Formula & Symmetry & System & Method & Remark & Result & experimental value \\
\hline
ordered Sn$_{0.2}$Si$_{0.8}$C & I$\bar{4}$, #82 & - & r2SCAN meta-GGA & - & hole conductivity effective mass (directional harmonic mean) 0.465 m_0 & - \\
Li$_{4}$AgCl$_{5}$ & R$\bar{3}$m, #166 & under uniaxial strain of +2% in the [11$\bar{2}$0] direction & r²SCAN+D3(BJ) & doubtful & hole conductivity effective mass (directional harmonic mean) 3.006 m_0 & - \\
ScAlN2 & Cm & -1.5% biaxial strain in the (010) plane & r2SCAN meta-GGA & - & hole conductivity effective mass (directional harmonic mean) 2.643 m_0 & - \\
SiGe & Cm & +4.5% shear strain between [010] and [001] & DFT (PBE) & doubtful: the gap is so narrow that the bands may be inverted & hole conductivity effective mass (directional harmonic mean) 0.130 m_0 & - \\
Y$_{2}$ScAlO$_{6}$ & R$\bar{3}$, #148 & - & WC & - & hole conductivity effective mass (directional harmonic mean) 0.983 m_0 & - \\
ordered Cd$_{0.5}$Zn$_{0.5}$Te & P3m1, #156 & - & DFT (PBEsol) & - & hole conductivity effective mass (directional harmonic mean) 0.182 m_0; G$_{VRH}$ 17.50 GPa; polycrystalline Young's modulus (Hill) 46.43 GPa; elastic stiffness c11 67.42 GPa; elastic stiffness c12 33.88 GPa & - \\
Pb$_{3}$ZrSn$_{2}$O$_{9}$ & Amm2, #38 & - & SCAN & - & hole conductivity effective mass (directional harmonic mean) 1.004 m_0 & - \\
In$_{6}$Se$_{5}$S & - & freestanding sheet & r2SCAN meta-GGA & doubtful & hole conductivity effective mass (directional harmonic mean) 6.219 m_0 & - \\
ordered Zn$_{0.75}$Cd$_{0.25}$Te & P6$_{3}$mc, #186 & - & DFT (PBEsol) & - & hole conductivity effective mass (directional harmonic mean) 0.206 m_0 & - \\
cubic CaZrO3 & Pm-3m & - & LAK & doubtful & hole conductivity effective mass (directional harmonic mean) 1.327 m_0 & - \\
K$_{2}$MgHfO$_{4}$ & C2/m, #12 & - & WC & - & hole conductivity effective mass (directional harmonic mean) 2.022 m_0 & - \\
PbBi2Se4 & - & sheet & SCAN & - & hole conductivity effective mass (directional harmonic mean) 0.302 m_0 & - \\
ordered W$_{0.25}$Mo$_{0.75}$Se$_{0.75}$Te$_{1.25}$ & P3m1, #156 & - & DFT (PBE) & - & hole conductivity effective mass (directional harmonic mean) 1.039 m_0 & - \\
wurtzite ZnSe & - & - & MS2 & - & hole conductivity effective mass (directional harmonic mean) 0.315 m_0 & ZnSe (phase not stated): hole mass = 0.6 m_e (300 K, zincblende and wurtzite not distinguished) \\
ZnTiWO$_{6}$ & Cm, #8 & under uniaxial strain of +1% in the [100] direction & DFT (PBE) & doubtful & hole conductivity effective mass (directional harmonic mean) 1.785 m_0 & - \\
YTaO4 & P-4m2 & - & DFT (PBE) & - & hole conductivity effective mass (directional harmonic mean) 1.336 m_0 & - \\
Mn2TiMoO7 & Cm & - & mBJ & doubtful & hole conductivity effective mass (directional harmonic mean) 1.525 m_0 & - \\
Ga$_{2}$CS & R3m, #160 & - & DFT (PBEsol) & - & hole conductivity effective mass (directional harmonic mean) 0.277 m_0 & - \\
parascandolaite (KMgF$_{3}$) & - & - & r²SCAN+D4 & doubtful & hole conductivity effective mass (directional harmonic mean) 2.494 m_0 & - \\
Li5Cl4Br & I4/mmm & at 4 GPa & r²SCAN+rVV10 & - & hole conductivity effective mass (directional harmonic mean) 0.905 m_0 & - \\
Sr2AlNbO6 & P4/mmm & - & PBE+rVV10L & doubtful & hole conductivity effective mass (directional harmonic mean) 1.257 m_0 & - \\
Si$_{2}$N$_{2}$O & Cmc2$_{1}$, #36 & biaxially strained by -2.4% in the (001) plane & r2SCAN meta-GGA & doubtful & hole conductivity effective mass (directional harmonic mean) 4.820 m_0 & - \\
Sr$_{3}$Ga$_{2}$O$_{5}$Cl$_{2}$ & I4/mmm, #139 & - & r²SCAN+D3(BJ) & - & hole conductivity effective mass (directional harmonic mean) 1.494 m_0 & - \\
ZnTe & P6$_{2}$22, #180 & - & DFT (PBEsol) & - & hole conductivity effective mass (directional harmonic mean) 0.103 m_0; G$_{VRH}$ 29.06 GPa; polycrystalline Young's modulus (Hill) 74.21 GPa; Hill-averaged Poisson ratio 0.277; longitudinal acoustic velocity (polycrystalline average) 3.845 km/s; isotropic aggregate V$_{S}$ 2.136 km/s & ZnTe (F-43m): shear modulus = 23.5 GPa, Young's modulus = 61.1 GPa, Poisson's ratio = 0.3 (isotropic average of measured elastic constants), longitudinal speed of sound = 3.8 km/s (298 K); ZnTe (phase not stated): hole mass = 0.6 m_e (300 K, zincblende and wurtzite not distinguished) \\
YAlO$_{3}$ & Imma, #74 & biaxially strained by -1% in the (001) plane & DFT (PBE) & - & hole conductivity effective mass (directional harmonic mean) 0.978 m_0 & - \\
BiSbTe3 & - & sheet, +1.5% biaxial strain in its plane & DFT (PBEsol) & - & hole conductivity effective mass (directional harmonic mean) 0.651 m_0; strain-induced change in total energy 3.200 meV atom⁻¹; mean in-plane 2D stress (positive = tensile) 1.052 N/m & - \\
ZrPtS$_{4}$ & P2/m, #10 & (100) in-plane biaxial strain of -3%, no out-of-plane cell relaxation & rev-vdW-DF2 & - & hole conductivity effective mass (directional harmonic mean) 0.509 m_0; strain-induced change in total energy 19.66 meV atom⁻¹; half-trace of the in-plane stress tensor (compression negative) -5.506 GPa & - \\
rock salt AgCl & - & - & r2SCAN meta-GGA & - & hole conductivity effective mass (directional harmonic mean) 0.713 m_0; melting temperature T$_{m}$ 508.2 K & melting point = 738 K \\
ordered WSe$_{1.5}$S$_{0.5}$ & Cm, #8 & - & optB88-vdW & - & hole conductivity effective mass (directional harmonic mean) 0.839 m_0 & - \\
HfMoO$_{5}$ & Pmn2$_{1}$, #31 & - & DFT (PBE) & doubtful & hole conductivity effective mass (directional harmonic mean) 4.746 m_0 & - \\
Sr$_{2}$HfSnO$_{6}$ & C2/m, #12 & - & DFT (PBE) & doubtful & hole conductivity effective mass (directional harmonic mean) 2.101 m_0 & - \\
AlB$_{3}$N$_{4}$ & Pmm2, #25 & - & PBE+D3(BJ) & doubtful & hole conductivity effective mass (directional harmonic mean) 1.099 m_0 & - \\